* AuLi2F5 [I4/mcm]: r2SCAN density 4.32 g cm⁻³, decomposition energy (negative if stable) 85 meV/atom, cohesive energy (E_coh) 3.52 eV per atom
* alpha-aluminum(III) oxide [R-3c]: r2SCAN0 theoretical E_g 9.74 eV [experiment: band gap = 9.1 eV (corundum, 300 K, normal-incidence specular reflectance)]
* InCdAcO4 [Pnma]: r2SCAN average volume per atom 14.3 A^3/atom
* PbFeO2F [P4mm]: r2SCAN+U density 7.42 g cm⁻³, decomposition energy (negative if stable) 43 meV/atom
* Na2YCuSe3 [P63/mmc]: HSE06 E_form -1.41 eV per atom
* GaNiNp [P-62m]: r2SCAN magnetic moment 0.00 Bohr magnetons per atom
* AlMn8Nb3 [P3m1]: r2SCAN highest magnetic moment on any atom 2.81 μB, saturation magnetization 0.00 T, unsigned degree of spin polarisation at E_F 0.0 %
* CrAsS8 [P1]: PBE magnetic moment 0.00 Bohr magnetons per atom
* V3FeO9 [C2/c]: r2SCAN+U average volume per atom 15.3 A^3/atom
* fluorite-type mercury difluoride: r2SCAN density 9.28 g cm⁻³, decomposition energy (negative if stable) -220 meV/atom, cohesive energy (E_coh) 2.35 eV per atom [experiment: cohesive energy = 2.25 eV per atom (heats of formation)]
* Cu3O4 [Pm-3n]: r2SCAN theoretical E_g 0.00 eV
* lithium rhodate(IV) [C2/m], bands: r2scan, kelvin: 600: r2SCAN+DMFT on the frontier bands at 600 K, paramagnetic single-axis long-lived local moment of the paramagnetic phase with the frontier bands treated in DMFT 1 μB
* Cs2RbOsO6 [Fmm2]: r2SCAN magnetic moment 0.10 Bohr magnetons per atom
* Ni2Sr3O5F2 [I4/mmm]: r2SCAN magnetic moment 0.00 Bohr magnetons per atom
* tetragonal Rh2CuO4: HSE06 highest magnetic moment on any atom 0.72 μB, saturation magnetization 0.00 T, energy by which FM order is favored over the best competing order -4 meV per magnetic atom [experiment: ordered moment = 0.56 μB (tetragonally distorted spinel, powder, for Cu, 4 K, neutron scattering)]
* ReHgCl6 [R-3]: r2SCAN+rVV10 E_form -0.86 eV per atom
* lead(II) carbonate [R3m]: the RPA on formation and cohesion (on PBE's orbitals) RPA formation energy -1.43 eV per atom, cohesive energy E_coh from ACFDT-RPA 4.86 eV per atom [experiment: PbCO3 (Pnma): cohesive energy = 2358.3 kJ/mol (298.15 K, atomisation enthalpy at 298 K); PbCO3 (orthorhombic, Pnma): formation enthalpy = -699.1 kJ/mol, or -1.449 eV/atom (298 K)]
* ZrB6 [Pm-3m]: r2SCAN theoretical E_g (direct) 0.49 eV
* Mo3Li3O8 [R3m]: r2SCAN density 4.93 g cm⁻³, decomposition energy (negative if stable) 36 meV/atom, cohesive energy (E_coh) 5.35 eV per atom
* thallium(I) orthovanadate [Imm2]: HSE06 theoretical E_g 3.36 eV
* YRhP [Pnma]: PBE magnetic moment 0.00 Bohr magnetons per atom
* parakeldyshite (ZrNa2Si2O7): HSE06 theoretical E_g (direct) 6.51 eV
* V2GaSn2 [Cmce]: r2SCAN density 7.74 g cm⁻³, cohesive energy (E_coh) 3.87 eV per atom
* MoCsBr3 [I4/mcm]: r2SCAN+U+rVV10 degree of spin polarisation of a current flowing in the best direction 0.0 %, largest altermagnetic band splitting 0.00 eV, average altermagnetic spin splitting 0.000 eV, E(lowest non-altermagnetic order) − E(lowest altermagnetic order) -97.2 meV per magnetic atom